formula	space group	case	experiment	method	remark	result
CrCu₆O₈	Fm3̄m, cubic	temperature: 300	-	Boltzmann equation in r2SCAN+U	-	mean relative phonon linewidth at room temperature (r2SCAN+U) 1.4 %
PdY₂Se	R3̄m, rhombohedral	-	-	r2SCAN+rVV10	-	net magnetization 0.00 μB/atom
CsAlSe₂O₈	P3̄, trigonal	-	-	r²SCAN	-	E_f -1.51 eV/atom
CaInBr3	Cmcm	-	-	r2SCAN's bands fitted to HSE06's (with spin-orbit coupling)	-	HSE06+SOC band gap of the bands used 3.84 eV
Zn₃Na₂F₈	C2/m, monoclinic	-	-	r²SCAN	-	largest principal value of the r2SCAN BTE lattice thermal conductivity tensor at room temperature 3.08 W/(m K)
Co₂BaGe₂	I4/mmm, tetragonal	-	-	PBEsol	-	bulk modulus B0 74 GPa
rock-salt LaSb	Fm-3m	-	formation enthalpy = -261.1 kJ/mol (300 K, direct-reaction isoperibol calorimetry)	r²SCAN	-	E_f -1.53 eV/atom
Ba6ThO8	Fm-3m	(110) surface	-	r²SCAN	-	γ_surf 0.69 J m-2
Zn₂Co	I4₁/amd, tetragonal	-	-	r²SCAN	-	bulk modulus B0 125 GPa
ScLiS₂	R3̄m, rhombohedral	-	-	GW (G0W0 from r2SCAN)	-	calculated electronic band gap 3.16 eV
Ag₂BaTe₂	Pnma, orthorhombic	temperature: 300	-	Boltzmann equation in PET-MAD, on a structure that the potential relaxed and DFT didn't	-	relative weight of the Wigner coherence term in κ_lat at room temperature (BTE with an ML interatomic potential) 30.95 %; τ_4ph⁻¹/τ_tot⁻¹ for heat-carrying phonons at room temperature (machine-learned potential, Boltzmann equation) 17.1 %; thermal-conductivity-weighted median phonon mean free path at room temperature from the BTE with a machine-learning interatomic potential 8.1 nm; MLIP lattice thermal conductivity in the a direction at room temperature from the phonon BTE 0.36 W/(m K); MLIP-BTE κl ∥ b at room temperature 0.53 W/(m K); κph ∥ c (300 K, BTE, ML potential) 0.38 W/(m K)
TlTiSbO6	P312	-	-	r²SCAN	-	bulk modulus B0 153 GPa
MgAgAs-type PtTiGe	-	temperature: 900, carriers: holes, doping: 19	-	r²SCAN	-	hole drift mobility along the second-best axis at T = 900 K from AMSET 16 cm2/V·s; ratio of POP to total scattering rate for holes in the pristine crystal at T = 900 K 90 %; hole POP scattering rate at 900 K (undoped crystal) 69.4 per ps; AMSET-calculated mobility at 900 K for a hole concentration of 10¹⁹ cm⁻³ 14 cm2/V·s; σ (p = 10¹⁹ cm⁻³, 900 K, AMSET) 23 S/cm; maximum p-type power factor along the best axis at 900 K from AMSET 52.3 μW/(cm K²)
NiBi₂O₆	P4₂/mnm, tetragonal	-	-	r2SCAN+U	-	mean atomic volume 12.6 A^3/atom
ThCu2As2	Pnma	(101) surface	-	r²SCAN	-	work function φ 3.47 eV
Ho2TeSe2	Immm	-	-	HSE06	4f moments left out	net magnetization 0.00 μB/atom